Formula; Symmetry; System; experiment; Functional; Remark; Result
Ca₂OS; R3̄m; -; -; PBEsol; -; low-frequency dielectric constant 16.0
K2AlInTe4; I-42m; -; -; BEEF-vdW; -; electron effective mass m* 0.38 m0
NaCl-type CuO; -; -; -; PBEsol+DMFT; -; "maximum long-time d-shell magnetic moment in the paramagnetic phase 0.921 μ_B; max. instantaneous d moment 0.962 μ_B"
HfPdZn₂; F4̄3m; -; -; LDA; -; average volume per atom 15.0 Å³/atom
hexagonal close-packed Ni; -; shear strain of +3% between the [11̄00] and [112̄0] directions; -; ADP (force field); -; "total energy per atom referenced to zero strain 2.353 meV/atom; shear stress 2.291 GPa"
InAlGa₂TeSe₃; Cm; +0.8% (100) biaxial strain; -; rVV10; -; "total energy per atom referenced to zero strain 0.891 meV/atom; average of the two in-plane principal stresses (tension taken as positive) 0.616 GPa"
MgZnSe₂; Pmc2₁; -; -; r2SCAN; -; electron effective mass m* 0.18 m0
ZnSnSbBi; R3m; -; -; MVS; -; electronic DOS in a window of about ±0.2 eV centered on the Fermi energy 0.075 states/eV per atom
9R Cu; -; -; Cu (Fm-3m): volume = 11.79 Å³/atom (293 K, diffraction); PBEsol; -; average volume per atom 11.4 Å³/atom
V₆Mo₃MnCr₂; Cmmm; -; -; r2SCAN+rVV10; -; average volume per atom 13.1 Å³/atom
BaCdGa; P6₃/mmc; -; -; HSE06; -; "elastic stiffness coefficient c33 31.39 GPa; elastic stiffness coefficient c44 18.60 GPa; Poisson's ratio (Hill) 0.247; aggregate compressional wave velocity V_P 3.078 km s⁻¹; transverse sound velocity v_t of the polycrystalline aggregate 1.784 km s⁻¹; elastic Debye temperature θ_D 187.9 K"
CaCuPtSi₂; I4̄m2; -1.2% (001) biaxial strain; -; HSEsol; -; average volume per atom 16.2 Å³/atom
TiNbMoAl; P4mm; shear strain of +3.6% between the [001] and [110] directions; -; r2SCAN; -; "mean nearest-neighbour distance 2.693 Å; d_min(Al–first shell) 2.775 Å; first-shell Al bond distance (max.) 3.268 Å"
TiVW; I4mm; -; -; r2SCAN; -; frequency of the lowest Γ-point optical mode (negative values denote imaginary frequencies) 187.3 cm-1
Na₂InGaTe₄; I4̄2m; -; -; TPSSh; -; calculated bandgap 1.15 eV
1T-SiTe2; P-3m1; on the lattice of AsTe2; -; r2SCAN; -; "mean nearest-neighbour distance 2.866 Å; average distance from the Si site to its 6 nearest neighbors 2.866 Å"
As₂O₃; P31c; external pressure of 2.5 GPa; -; r2SCAN; -; (V − V_0)/V_0 -10.61 %
MgNbAl₄; F4̄3m; -; -; HSE06; -; calculated bandgap 0.00 eV
AuAgF₆; R3̄; -; -; r2SCAN; doubtful: two programs disagree under PBEsol; directional harmonic mean hole mass ⟨1/m_h*⟩⁻¹ 0.528 m0
Zr₃Te; Pm3̄n; -; -; PBEsol; without LO-TO splitting; ω_max(Γ) 201 cm-1
OsB; P-6m2; -; -; TM; -; average volume per atom 10.2 Å³/atom
Cu₄SnP₁₀; R3m; -; -; r2SCAN; -; enthalpy of formation -0.18 eV/atom
SrMgAu5; I-4m2; -; -; PBEsol; -; "frequency of the lowest Γ-point optical mode (negative values denote imaginary frequencies) 51.46 cm-1; phonon-limited basal-plane resistivity at 300 K 16.78 μΩ·cm; ρ_ph(300 K) along c 22.57 μΩ·cm; electron-phonon coupling parameter 0.345; electron mean free path at 300 K 9.693 nm"
ZrTiC; Pmmn; -; -; PBEsol+DMFT; -; "maximum long-time d-shell magnetic moment in the paramagnetic phase 0.082 μ_B; max. instantaneous d moment 1.532 μ_B; quasiparticle mass renormalisation 1.036"
SrFe2S4; I4/m; -; -; HSE03; -; "calculated minimum direct band gap 2.560 eV; modulus of rigidity (Hill average) 12.96 GPa; Hill-averaged Young's modulus 31.65 GPa; maximum local spin moment 3.706 μ_B; Poisson's ratio (Hill) 0.222; aggregate compressional wave velocity V_P 3.332 km s⁻¹"
B1 CsF; -; uniaxial [001] strain of +1.6%; unstrained CsF (Fm-3m): volume = 27.11 Å³/atom (diffraction); rSCAN; -; average volume per atom 27.4 Å³/atom
In2GaAlSb4; P-4m2; -; -; r2SCAN; -; enthalpy of formation -0.22 eV/atom
VMoSe3Te; P3m1; -; -; r2SCAN+rVV10; -; frequency of the lowest Γ-point optical mode (negative values denote imaginary frequencies) 24.86 cm-1
Zr₂TeSe₃Cl₄; Cm; -; -; r2SCAN+D3(BJ); -; electron effective mass m* 0.46 m0
Mg₂CdZnTe₄; P4̄2m; -; -; PBEsol; -; "directional harmonic mean hole mass ⟨1/m_h*⟩⁻¹ 0.281 m0; modulus of rigidity (Hill average) 14.50 GPa; Hill-averaged Young's modulus 38.87 GPa; elastic stiffness coefficient c11 52.39 GPa; elastic stiffness coefficient c12 34.98 GPa"
TaPd₂; Immm; -2.25% (100) biaxial strain; -; SCAN+rVV10; -; "electronic DOS in a window of about ±0.2 eV centered on the Fermi energy 0.518 states/eV per atom; average electron speed at the Fermi level 5.227 10⁵ m/s; total energy per atom referenced to zero strain 13.56 meV/atom; average of the two in-plane principal stresses (tension taken as positive) -5.359 GPa"
Mo4GaGeC2; P-6m2; -; -; r2SCAN; -; "phonon-limited basal-plane resistivity at 300 K 29.00 μΩ·cm; ρ_ph(300 K) along c 93.61 μΩ·cm; electron-phonon coupling parameter 0.875; electron mean free path at 300 K 2.896 nm"